At the r²SCAN level, YMg₁₅ (P6̄m2, No. 187) shows a lattice constant a of 6.482 Å and a lattice constant c of 10.32 Å.
At the r²SCAN level, Al₂Ga₃N₅ (Imm2, No. 44) shows a lattice constant a of 3.146 Å, a lattice constant b of 15.73 Å and a lattice constant c of 4.440 Å.
According to r²SCAN, indium substituting for magnesium in Pt₉YMg₂ (P4/mmm, No. 123) (site fraction 1/4) has a lattice constant a of 4.014 Å, a lattice constant c of 11.93 Å, a mean distance from the doped site to its 12 nearest neighbours of 2.824 Å and a change in volume per atom of 1.079 %.
At the r²SCAN level, PtNi3 (I4/mmm) shows a lattice constant a of 3.626 Å and a lattice constant c of 14.45 Å.
According to r²SCAN, aluminum substituting for molybdenum (site 2 of 2) in beta′-MoO₃ (site fraction 1/8) has a lattice constant a of 7.440 Å, a lattice constant b of 7.548 Å, a lattice constant c of 10.65 Å, a mean distance from the doped site to its 6 nearest neighbours of 1.874 Å and a change in volume per atom of 0.055 %.
At the r²SCAN level, GaTi₂ (I4/mmm, No. 139) shows a lattice constant a of 3.186 Å and a lattice constant c of 9.556 Å.
According to r²SCAN, Bi₂Mg₆N (Fm3̄m, No. 225) has a lattice constant a of 9.012 Å, a density of 5.244 g/cm³, a mean distance to the nearest neighbour of 2.406 Å and a shortest distance between two atoms of 2.182 Å.
According to HSE06, CaBa₃Te₄ (P2/c, No. 13) has a lattice constant a of 8.438 Å, a lattice constant b of 9.754 Å, a lattice constant c of 8.433 Å and a β of the conventional cell of 109.5 °.
At the HSE06 level, cadmium substituting for scandium in NbScO₄ (C2/m, No. 12) (site fraction 1/6) shows a lattice constant a of 13.02 Å, a lattice constant b of 3.884 Å, a lattice constant c of 6.882 Å, a mean distance from the doped site to its 6 nearest neighbours of 2.294 Å and a change in volume per atom of 1.884 %.
At the PBEsol level, Mn₂₃C₆ (Fm3̄m, No. 225) (remark: doubtful) shows a lattice constant a of 10.24 Å. Experiment gives it a = 10.595 Å (298 K, diffraction).
According to r²SCAN, indium substituting for silicon in Pt₃SrSi₂ (P6/mmm, No. 191) (site fraction 1/12) has a lattice constant a of 5.718 Å, a lattice constant c of 3.796 Å, a mean distance from the doped site to its 6 nearest neighbours of 2.711 Å and a change in volume per atom of 1.672 %.
At the r²SCAN level, sulfur substituting for nitrogen (site 1 of 2) in Zr₇C₃N₄ (C2/m, No. 12) (site fraction 1/12) shows a lattice constant a of 5.728 Å, a lattice constant b of 3.306 Å, a lattice constant c of 18.99 Å, a mean distance from the doped site to its 6 nearest neighbours of 2.525 Å and a change in volume per atom of 2.184 %.
According to PBEsol, Ta2W2Mo3P7 (P3m1) has a lattice constant a of 3.228 Å and a lattice constant c of 22.54 Å.
At the r²SCAN level, tellurium substituting for phosphorus in Ga₃N₂P (Imm2, No. 44) (site fraction 1/5) shows a lattice constant a of 3.434 Å, a lattice constant b of 10.38 Å, a lattice constant c of 4.823 Å, a mean distance from the doped site to its 4 nearest neighbours of 2.565 Å and a change in volume per atom of 2.948 %.
At the HSE06 level, cadmium substituting for calcium in CaSr₃O₄ (Cmmm, No. 65) (site fraction 1/4) shows a lattice constant a of 7.159 Å, a lattice constant b of 10.12 Å, a lattice constant c of 3.582 Å, a mean distance from the doped site to its 6 nearest neighbours of 2.503 Å and a change in volume per atom of -0.487 %.
At the r²SCAN level, nitrogen substituting for oxygen in rock-salt CdO (site fraction 1/16) shows a lattice constant a of 4.726 Å, a mean distance from the doped site to its 6 nearest neighbours of 2.345 Å and a change in volume per atom of 0.070 %.